[SevenNet-l3i5+D3(BJ) (machine-learned potential)] CsRbSnF6 (space group P-3m1), P-3m1 order with 100% unlike pairs: formation energy from the elements = -2.86 eV per atom
[HSE03] naquite (iron monosilicide), uniaxial strain ∥ [111]: -0.8% (remark: doubtful: the step to a band edge, which was taken from another method's bands, may not hold here): computed smallest valence-to-conduction band gap at the same k-point = 1.287 eV; vs experimental value: unstrained FeSi (cubic FeSi (B20), P213): smallest direct gap 0.07 eV (single crystal, 7 K, spectroscopic ellipsometry)
[PBEsol] ZrCrN2 (space group P4/mmm): average volume per atom = 10.5 Å^3/atom
[PW91] BaAl2HfO6 (space group Imm2, no. 44): conduction-band effective mass = 1.61 mₑ
[PET-OMat-S (machine-learned potential)] Ba2RuTaO6 (space group Fm-3m), +3% uniaxial strain along [001], other dimensions held: total energy per atom referenced to zero strain = 9.193 meV per atom, tension-positive uniaxial stress = 6.764 GPa
[PBE0@PBE] SnGeSe2, sheet: computed energy gap = 1.83 eV
[Stillinger-Weber (force field)] HgZnS2 (space group P3m1) (remark: without LO-TO splitting): highest Γ-point phonon frequency = 449 1/cm
[rigid-ion Morse (force field)] MgCoO2 (space group Pmn21, no. 31) (remark: not the ground state): bulk modulus B = 117 GPa
[PBEsol] rammelsbergite (nickel diarsenide) (space group Pnnm, no. 58), uniaxial strain ∥ [010]: +2.4% (remark: without LO-TO splitting): highest Γ-point phonon frequency = 279 1/cm
[PBE] CdMnSe2 (space group P3m1, no. 156): softest optical mode frequency at q = 0 (negative if unstable) = 41.79 1/cm
[r²SCAN+D3(BJ)] Sn3C2Ge (space group I-4m2, no. 119) (remark: doubtful): density of states N(E) averaged over approximately E_F ± 0.2 eV = 0.074 states/eV per atom
[PBE] MgZnRh4O8 (space group F-43m, no. 216): computed energy gap = 0.82 eV